Computed values

LaScS2 (R-3m) by SOGGA -> calculated band gap 0.00 eV
zinc-blende BeS (F-43m) by PET-OMat-S (machine-learned potential) -> volume per atom 14.5 Å^3/atom
Cu5Ge (R32) by PET-OMat-S (machine-learned potential) -> G_Hill 39.81 GPa, aggregate Young's modulus Y (VRH) 108.2 GPa, second-order elastic constant C11 177.6 GPa, second-order elastic constant C12 119.0 GPa, second-order elastic constant C13 83.93 GPa, second-order elastic constant C33 218.3 GPa
tetragonal barium dioxide, -1.5% uniaxial strain along [110] by CHGNet 0.3.0 (machine-learned potential) -> volume per atom 17.3 Å^3/atom; vs measured: unstrained BaO2 (I4/mmm): volume 16.33 Å³/atom (diffraction)
V3GaO8 (Cm, No. 8), -3.6% uniaxial strain along [010] by r2SCAN meta-GGA -> magnetic moment 0.17 μ_B/atom
NbTi2AlB (P4/mmm, No. 123) by HSE06 hybrid DFT -> density of states within about 0.2 eV of the Fermi energy 0.433 states/eV per atom, G_Hill 104.5 GPa, aggregate Young's modulus Y (VRH) 256.9 GPa, second-order elastic constant C11 341.2 GPa, second-order elastic constant C12 48.53 GPa, second-order elastic constant C13 68.76 GPa
LaTeF (P4/nmm, No. 129) by r2SCAN meta-GGA -> lowest zone-centre optic mode frequency (negative when imaginary) 73.38 cm⁻¹, average lattice thermal conductivity at 300 K 2.367 W/m·K, lattice contribution to the thermal conductivity normal to the c axis at 300 K 2.733 W/m·K, c-axis phonon thermal conductivity κ_ph at T = 300 K 1.635 W/m·K, isotopically pure lattice thermal conductivity κ_pure at 300 K, averaged over x, y and z 2.385 W/m·K
GaAlP2 (P-4m2, No. 115), -0.5% biaxial strain in the (001) plane by r2SCAN meta-GGA -> volume per atom 20.3 Å^3/atom
Zn5S4Te (I-4m2, No. 119) by DFT (PBEsol) (remark: without LO-TO splitting) -> highest Γ-point phonon frequency 318 cm⁻¹
HfZn3 (Pm-3m, No. 221) by HISS -> volume per atom 16.4 Å^3/atom
Hf3SSe2Te3 (P3m1) by r2SCAN meta-GGA -> density of states within about 0.2 eV of the Fermi energy 0.140 states/eV per atom
ScBiSbInO6 (R3) by DFT (PBEsol) -> mean high-frequency relative permittivity 5.599, long-wavelength index of refraction (isotropic average) 2.366, linear birefringence (e-ray index minus o-ray index) -0.112